First-principles data

Task: estimate the r2SCAN result for Ru4Ba7O15Cl2 (R-3m).
Answer: real dielectric function ε1(633 nm) 4.0 and imaginary part of the dielectric constant at a wavelength of 633 nm 0.43

Q: What does r2SCAN+rVV10 give for C8H10N4NiO6S2 (P-1)?
A: The cell volume per atom is 9.6 Å3/atom.
In experiments on it, the volume is 9.99 Å³/atom (300 K, diffraction).

Q: What does r2SCAN give for Y2Ga5Al (I4/mmm)?
A: The 3p orbital population per Al atom (occupied states) is 1.9 and the occupied Al 3p band centre relative to EF is -3.38 eV.

Task: estimate the r2SCAN result for InNi2Nb2 (P4/mbm).
Answer: ε2 at 0.5 eV excluding the intraband (Drude) term 49, ε2 at 0.75 eV excluding the intraband (Drude) term 44, ε2 at 1 eV excluding the intraband (Drude) term 45, ε2 at 1.25 eV excluding the intraband (Drude) term 37, ε2 at 1.5 eV excluding the intraband (Drude) term 31 and ε2 at 2 eV excluding the intraband (Drude) term 29

Task: estimate the r2SCAN result for SnIn5Sr3Ba2 (P-6m2).
Answer: L* 80, CIE a* -3, yellowness (b*) 7 and chroma C* 7

Task: estimate the r2SCAN result for GaCu2S3 (Imm2).
Answer: Cu-3d N(EF) per eV per Cu atom 0.67, Ga-4s N(EF) per eV per Ga atom 0.010, Ga-4p N(EF) per eV per Ga atom 0.036 and S-3p N(EF) per eV per S atom 0.51

Task: estimate the r2SCAN result for ZnAuV4C2 (P-6m2).
Answer: N(EF) including spin-orbit coupling 0.46 per eV per atom

Task: estimate the r2SCAN result for CuIrSc3 (Cmcm).
Answer: C44 53.1 GPa, C55 38.7 GPa and C66 52.8 GPa

Q: What does r2SCAN+U+rVV10 give for MnPbKCl5 (C2/c)?
A: The zz component of the K electric-field-gradient tensor in its principal axis system is 2.11 ×10²¹ V/m², the potassium electric field gradient (EFG) asymmetry parameter is 0.19, the absolute value of the nuclear quadrupole coupling constant of potassium is 3.07 MHz, the highest nuclear quadrupole resonance frequency of potassium is 1.54 MHz, the zz component of the Pb electric-field-gradient tensor in its principal axis system is -18.9 ×10²¹ V/m² and the lead electric field gradient (EFG) asymmetry parameter is 0.20.

Q: What does r2SCAN+U give for NH4VBP2O8(OH) (P21/c)?
A: The shear modulus μ is 31.4 GPa, the Young's modulus E is 76.8 GPa, the ν is 0.22, the mass density is 2.57 g/cm^3, the hydrostatic bulk modulus is 37.2 GPa and the universal anisotropy index (5G_V/GR + KV/KR − 6) is 2.5.
Experiment gives NH4VBP2O8(OH) (P21/c) a density of 2.579 g/cm³ (monoclinic, single crystal, calculated from X-ray cell).

Q: What does r2SCAN+rVV10 give for Al2SrTe4 (P4/nbm)?
A: The average Bader volume of Sr is 21.4 Å3, the average Bader volume of Al is 8.0 Å3 and the average Bader volume of Te is 47.5 Å3.

Task: estimate the r2SCAN shifted to the HSE06 gap result for TcIrLi4O6 (C2).
Answer: n∞ 2.46, ε∞ 6.06, refractive index at 589 nm 2.82, birefringence Δn at long wavelengths 0.669, optical anisotropy Δn (589 nm) 1.270 and direct optical absorption onset E_onset at 1 μm⁻¹ 1.95 eV

Q: What does r2SCAN give for Zr6C5N (C2/m)?
A: The C11 is 479 GPa, the C12 is 114 GPa, the C13 is 118 GPa, the C22 is 479 GPa, the C23 is 118 GPa and the C33 is 474 GPa.

Q: What does r2SCAN+U give for VPuTlO6 (C2)?
A: The cell volume per atom is 18.3 Å3/atom.

Q: What does r2SCAN give for Pd2NiLa3 (P21/m)?
A: The E_f is -0.63 eV per atom.

Q: What does r2SCAN give for Cu3Au-type Pd3Mn?
A: The reflectivity at 450 nm is 61 %, the reflectivity at 550 nm is 61 %, the reflectivity at 633 nm is 57 % and the reflectivity at 650 nm is 58 %.

Task: estimate the r2SCAN result for Cs8Fr (I4/mmm).
Answer: 5p orbital population per Cs atom (occupied states) 6.0 and occupied Cs 5p band centre relative to EF -11.28 eV

Q: What does r2SCAN give for LaAg2In (P63/mmc)?
A: The 5s orbital population per In atom (occupied states) is 1.3, the occupied In 5s band centre relative to EF is -5.64 eV, the 5p orbital population per In atom (occupied states) is 2.4 and the occupied In 5p band centre relative to EF is -2.00 eV.

Task: estimate the r2SCAN result for Ir2Ba3Si4 (C2/m).
Answer: avg. Bader charge (Ba) 1.19 e, avg. Bader charge (Ir) -2.04 e and avg. Bader charge (Si) 0.13 e

Q: What does HSE06 give for Li12K2Te7 (P-3)?
A: The theoretical lowest direct bandgap is 3.07 eV, the theoretical band-gap energy (incl. SOC) is 2.90 eV and the theoretical SOC-corrected minimum direct gap is 3.00 eV.

Task: estimate the r2SCAN result for V2MnFeIr2Al2 (P-4m2).
Answer: absolute value of the nuclear quadrupole coupling constant of manganese 0.950 MHz, highest nuclear quadrupole resonance frequency of manganese 0.285 MHz, zz component of the Fe electric-field-gradient tensor in its principal axis system 1.13 ×10²¹ V/m², iron electric field gradient (EFG) asymmetry parameter 0.00, zz component of the Al electric-field-gradient tensor in its principal axis system 0.19 ×10²¹ V/m² and aluminum electric field gradient (EFG) asymmetry parameter 0.77

Task: estimate the r2SCAN result for SnIn2Pd8 (Immm).
Answer: (ρλ)_max (worst transport axis) 14.7 ×10⁻¹⁶ Ω m²

Q: What does r2SCAN give for UCrOSe2 (C2/m)?
A: The N(EF) including spin-orbit coupling is 0.67 per eV per atom.

Q: What does r2SCAN give for Zn2Ni5As (I4/mmm)?
A: The bandwidth of hyperbolic dispersion is 0.00 eV and the average interband ε₂ between 800 and 2500 nm is 45.